First-principles data

La2PtAg (P4/mmm); DFT (r2SCAN); basal-plane ρλ 9.345 10⁻¹⁶ Ω m²; ρλ figure of merit for c-axis transport 11.12 10⁻¹⁶ Ω m²
ordered ZnYCuAs1.5P0.5 (Cm), (001) plane strained biaxially by +2%, remaining dimensions unchanged; hybrid DFT (HSE06); theoretical smallest direct gap 0.652 eV; E_strain 9.038 meV per atom; avg. in-plane stress (+ = tension) 3.603 GPa
Zr2AuAs4 (P-4m2); DFT-PBEsol; bulk modulus 121 GPa
Zr2CAs (P63/mmc); DFT (r2SCAN); formation energy from the elements -1.18 eV per atom
LuMnNO (P4/mmm); DFT (r2SCAN) (remark: not the ground state); formation energy from the elements -2.00 eV per atom
Sr4Sb2O (I4mm); SG4; V/N 30.0 Å³ per atom
Rb2LiLuF6 (Fm-3m); PET-MAD-S 1.6 (machine-learned potential); formation energy from the elements -3.63 eV per atom
Cs3Ag2Br (P4/mmm); hybrid DFT (HSE06); min. optical phonon freq. at Γ (imag. as negative) 24.54 1/cm
Mg2Cd4TeSSe4 (C2/m), (001) plane strained biaxially by -2.25%, remaining dimensions unchanged; SevenNet-l3i5 (machine-learned potential); min. optical phonon freq. at Γ (imag. as negative) 43.87 1/cm
PbSi3C3Sn (Pm); hybrid DFT (HSE06); theoretical band gap 0.00 eV
Na3SeO4H (P-43m); SG4; bulk modulus 36 GPa
Na3AuC4N4 (R3c); DFT-PBEsol; V/N 16.2 Å³ per atom
CaAg (Cmcm); DFT (r2SCAN); V/N 26.8 Å³ per atom; vs experiment: volume 27.22 Å³/atom (diffraction)
Al4N3P (P3m1), under 9 GPa; DFT (LDA); V/N 11.6 Å³ per atom
Sc2CF2 (R-3m); rVV10; CBM effective mass 0.67 m₀
ordered Sr2.5Ca0.5Ag2In (C2/m); DFT (r2SCAN); avg. NN distance at the In site (8 neighbors) 3.420 Å
RhPdO2 (R-3m), -3% uniaxial deformation along [11-20]; DFT (r2SCAN) (remark: without LO-TO splitting); highest Γ-point phonon frequency 675 1/cm; vs experiment: unstrained RhPdO2 (delafossite, R-3m): highest zone-centre phonon 664 cm⁻¹ (A1g, highest of Raman-active modes only, Raman scattering)
ZnLa3O (Pm-3m); SG4; V/N 24.2 Å³ per atom
SrCaZrPbO6 (R3); HSEsol+SOC; theoretical band gap 3.86 eV
In8SnPb (C2/m), -2.4% isotropic strain within the (010) plane; DFT-PBEsol (remark: doubtful: the k-mesh, or the interpolation on it, may be too coarse); E_strain 4.083 meV per atom
ZnNbF6 (P312); DFT (LDA); mean density of states in a window of roughly ±0.2 eV centred on EF 1.316 states/eV per atom
cotunnite hafnium(IV) oxide, +2.4% isotropic strain within the (001) plane; r2SCAN+SOC; V/N 10.2 Å³ per atom; vs experiment: unstrained HfO2 (P21/c): volume 11.53 Å³/atom (diffraction)
Cu2ZnSiSe2Te2 (C2); r2SCAN+rVV10; theoretical smallest direct gap 0.747 eV
ordered Mg0.25Cd0.75Te (P-4m2); PET-OMAD-S+D3(BJ) (machine-learned potential) (remark: without LO-TO splitting); highest Γ-point phonon frequency 273 1/cm